Computed values

crystal  space group  system  method  remark  result  lab value
Ba2LuZrHO5  Cm  -  r2SCAN meta-GGA  -  computed E_g^dir 4.31 eV  -
(110) disilicon dinitride oxide surface  Pbcn  -  r2SCAN meta-GGA  -  surface energy per unit area 2.01 J m⁻²  -
K2SrCu2Ge2Se6  C2  -  the study of doping limits (r2SCAN, against HSE06's band edges)  -  p-type Fermi level limit above E_v 0.78 eV; n-type dopability limit below the conduction-band minimum (CBM) 1.06 eV; min(n-type doping limit below CBM, p-type doping limit above VBM) 0.78 eV  -
skutterudite Co2Ge3S3  -  -  r2SCAN meta-GGA  -  calculated density 5.60 g/cm3; energy above the lowest-energy combination of other phases -73 meV/atom; cohesive energy 4.14 eV per atom  Co2Ge3S3 (R3): density 5.54 g/cm³ (directly measured density)
NiPtBe2  Fm-3m  (111) surface, no spin  r2SCAN meta-GGA  -  surface energy per unit area 2.37 J m⁻²  -
K2NiF4-type CaNdAlO4  I4mm  -  r2SCAN meta-GGA  4f moments left out  net magnetization 0.00 μ_B/atom  -
Tc36C17O  P-6m2  non-spin-polarized  r2SCAN meta-GGA  -  calculated density 10.21 g/cm3; cohesive energy 6.74 eV per atom; electronic DOS g(E_F) 0.30 per eV per atom  -
cesium silver bismuth chloride double perovskite  Fm-3m  -  HSEsol  -  volume per atom 30.6 Å³/atom  volume 31.43 Å³/atom (293 K, diffraction)
(101) Y2BiO2 surface  I4/mmm  -  r2SCAN meta-GGA  -  surface energy per unit area 0.85 J m⁻²  -
Al(TeO3)(OH)  P21/m  -  HSE06 hybrid DFT  -  computed bandgap 4.61 eV  -
CsSn7Se14  P-3  -  r2SCAN+rVV10  -  volume per atom 36.0 Å³/atom  -
Al3PS3  Pmn21  -  HSE06 with spin-orbit coupling where it matters, at 300 K  -  HSE06 hole DOS mass 2.79 m_0  -